Task: estimate the r2SCAN result for tetragonal silver gallate (P-4m2).
Answer: bulk modulus B 120 GPa
Measurements on AgGaO2 (3-layer polytype, R-3m) find a bulk modulus of 169 GPa (powder, synchrotron XRD to 9.7 GPa).

Q: What does PBEsol give for tetragonal ordered Sn0.25Ge0.5Si0.25 (I-42d)?
A: The bulk modulus B is 66 GPa.

Q: What does r2SCAN+rVV10 give for orthorhombic HgSnSe (mercury tin selenide) (Cmme)?
A: The bulk modulus B is 33 GPa.

Task: estimate the r2SCAN result for tetragonal Ta4Nb4NiBeSi2 (P4).
Answer: bulk modulus B 208 GPa

Q: What does r2SCAN give for Zn5Ga16Sn3SbAs23 (P1)?
A: The bulk modulus B is 68 GPa.

Q: What does r2SCAN+rVV10 give for orthorhombic RaSmCdPSe2 (Cmcm)?
A: The bulk modulus B is 47 GPa.

Task: estimate the r2SCAN+U result for CuMg8Mn7O24 (P-1).
Answer: bulk modulus B 179 GPa

Q: What does r2SCAN give for Y4GeS4 (C2/m)?
A: The bulk modulus B is 61 GPa.

Q: What does r2SCAN give for Sr24B7N23 (P4mm)?
A: The bulk modulus B is 64 GPa.

Task: estimate the r2SCAN result for triclinic ordered Zr3Si2Se0.25S0.75 (P-1).
Answer: bulk modulus B 136 GPa

Q: What does r2SCAN give for monoclinic yttrium cyanamide (C2/m)?
A: The bulk modulus B is 109 GPa.

Task: estimate the r2SCAN+U result for monoclinic Mg8Co3Mn3O16 (magnesium cobalt manganese oxide) (C2/m).
Answer: bulk modulus B 155 GPa

Q: What does r2SCAN give for MgZr4C2N3 (Immm)?
A: The bulk modulus B is 226 GPa.

Task: estimate the r2SCAN+rVV10 result for tetragonal Cs3MgI5 (cesium magnesium iodide) (I4/mcm).
Answer: bulk modulus B 11 GPa

Task: estimate the r2SCAN+U result for triclinic NiNb7V7AsO32 (P1).
Answer: bulk modulus B 223 GPa

Q: What does r2SCAN give for tetragonal Nb-Cd compound Nb3Cd (P4/nmm)?
A: The bulk modulus B is 129 GPa.

Q: What does r2SCAN give for Fe2GaB2 (Cmmm)?
A: The bulk modulus B is 227 GPa.

Q: What does r2SCAN give for monoclinic Co2GaSb (cobalt gallium antimonide) (C2/m)?
A: The bulk modulus B is 147 GPa.

Q: What does r2SCAN+rVV10 give for hexagonal Ba2P (barium phosphide) (P63/mmc)?
A: The bulk modulus B is 15 GPa.

Q: What does r2SCAN give for monoclinic ScHfO3F (P21/c)?
A: The bulk modulus B is 176 GPa.

Task: estimate the PBEsol result for tetragonal CsRh4Ge2As (P4/nmm).
Answer: bulk modulus B 57 GPa

Q: What does r2SCAN+rVV10 give for monoclinic LaBi7S12 (lanthanum bismuth sulfide) (P21/m)?
A: The bulk modulus B is 42 GPa.

Task: estimate the r2SCAN result for tetragonal Pd3Te (palladium telluride) (I-4).
Answer: bulk modulus B 135 GPa

Task: estimate the r2SCAN result for tetragonal Lu2MgHfAs4 (lutetium magnesium hafnium arsenide) (I4/mmm).
Answer: bulk modulus B 87 GPa